[DFT-r2SCAN] Ru3IrNiAl5 (space group P4mm): lattice constant a = 2.979 Å, lattice constant c = 14.65 Å, density = 8.797 g/cm³, mean distance to the nearest neighbour = 2.554 Å
[DFT-PBEsol] CrMgF6 (space group R-3, #148): lattice constant a = 5.105 Å, lattice constant c = 13.17 Å, density = 3.188 g/cm³, mean distance to the nearest neighbour = 1.844 Å; vs expt.: a = 5.091 Å
[r2SCAN+D3(BJ)] TaHf3S2Te5Se (space group Pm, #6): lattice constant a = 9.124 Å, lattice constant b = 3.763 Å, lattice constant c = 9.554 Å, density = 7.582 g/cm³, mean distance to the nearest neighbour = 2.667 Å, β of the conventional cell = 91.04 °
[DFT-HSE06] Bi2ZnBa2 (space group Ibam, #72): lattice constant a = 7.355 Å, lattice constant b = 14.46 Å, lattice constant c = 7.140 Å, density = 6.633 g/cm³, mean distance to the nearest neighbour = 3.084 Å, shortest distance from Ba to its first shell of neighbours = 3.415 Å; vs expt.: a = 7.28, b = 14.325, c = 7.089 Å (200 K, diffraction, on the paper's own axes)
[DFT-r2SCAN] Ti6CoPt (space group I4/mmm), -1% biaxial strain in the (001) plane: lattice constant a = 4.289 Å, lattice constant c = 13.45 Å, density = 7.264 g/cm³, mean distance to the nearest neighbour = 2.687 Å, shortest distance from Co to its first shell of neighbours = 2.652 Å, longest distance from Co to its first shell of neighbours = 2.652 Å
[DFT-r2SCAN] Nb5CN4 (space group R-3m, #166): lattice constant a = 3.133 Å, lattice constant c = 38.36 Å, density = 8.136 g/cm³, mean distance to the nearest neighbour = 2.195 Å, shortest distance from N to its first shell of neighbours = 2.191 Å, longest distance from N to its first shell of neighbours = 2.287 Å
[DFT-r2SCAN] BiZnPd5 (space group P4/mmm, #123), (001) plane strained biaxially by +3%: lattice constant a = 4.065 Å, lattice constant c = 7.358 Å, density = 11.01 g/cm³, mean distance to the nearest neighbour = 2.726 Å, shortest distance from Zn to its first shell of neighbours = 2.719 Å, longest distance from Zn to its first shell of neighbours = 2.874 Å
[DFT-r2SCAN] IrRhSi2 (space group P21/m), +1% biaxial strain in the (010) plane: lattice constant a = 5.614 Å, lattice constant b = 3.111 Å, lattice constant c = 6.405 Å, density = 10.43 g/cm³, mean distance to the nearest neighbour = 2.413 Å, shortest distance from Ir to its first shell of neighbours = 2.420 Å
[DFT-PBEsol] MnNaCs2H6 (space group P-3m1, #164), (0001) plane strained biaxially by -3%: lattice constant a = 5.990 Å, lattice constant c = 5.589 Å, density = 3.345 g/cm³, mean distance to the nearest neighbour = 1.999 Å, shortest distance from Cs to its first shell of neighbours = 3.022 Å, longest distance from Cs to its first shell of neighbours = 3.029 Å
[DFT-r2SCAN] Mn3V6TiZr2 (space group Immm, #71), -0.5% uniaxial strain parallel to [001]: lattice constant a = 4.288 Å, lattice constant b = 8.842 Å, lattice constant c = 8.962 Å, density = 6.849 g/cm³, mean distance to the nearest neighbour = 2.520 Å, shortest distance from V to its first shell of neighbours = 2.435 Å
[DFT-PBE] Ni4HoSrC7 (space group P6_3mc, #186): lattice constant a = 5.585 Å, lattice constant c = 11.31 Å
[DFT-r2SCAN] 21H-SiC: lattice constant a = 3.079 Å, lattice constant c = 52.86 Å, density = 3.222 g/cm³, mean distance to the nearest neighbour = 1.885 Å, shortest distance from C to its first shell of neighbours = 1.884 Å, longest distance from C to its first shell of neighbours = 1.893 Å; vs expt.: a = 3.073, c = 47.75 Å (α, 19-layer); SiC (α, P63mc): density = 3.15 g/cm³ (single crystal, whisker)
[DFT-r2SCAN] LaScAl2O6 (space group P-3m1): lattice constant a = 3.449 Å, lattice constant c = 11.50 Å, density = 4.680 g/cm³, mean distance to the nearest neighbour = 1.931 Å, shortest distance from Sc to its first shell of neighbours = 2.184 Å, longest distance from Sc to its first shell of neighbours = 2.184 Å
[DFT-r2SCAN] Sn4PtIrCaSr (space group Amm2, #38), (001) plane strained biaxially by +0.5%: lattice constant a = 7.684 Å, lattice constant b = 4.395 Å, lattice constant c = 11.26 Å, density = 8.649 g/cm³, mean distance to the nearest neighbour = 2.848 Å, shortest distance from Sr to its first shell of neighbours = 3.122 Å
[DFT-r2SCAN] Ni3CoHf4Ge4 (space group I-42m, #121), (001) plane strained biaxially by +1%: lattice constant a = 5.413 Å, lattice constant c = 12.64 Å, density = 11.12 g/cm³, mean distance to the nearest neighbour = 2.543 Å, shortest distance from Co to its first shell of neighbours = 2.446 Å, longest distance from Co to its first shell of neighbours = 2.776 Å
[DFT-r2SCAN] NiTi3S6 (space group R-3, #148), (0001) plane strained biaxially by +0.8%: lattice constant a = 5.930 Å, lattice constant c = 16.86 Å, density = 3.829 g/cm³, mean distance to the nearest neighbour = 2.395 Å, shortest distance from S to its first shell of neighbours = 2.383 Å, longest distance from S to its first shell of neighbours = 2.461 Å; vs expt.: unstrained NiTi3S6 (R-3): a = 5.88, c = 16.98 Å (diffraction)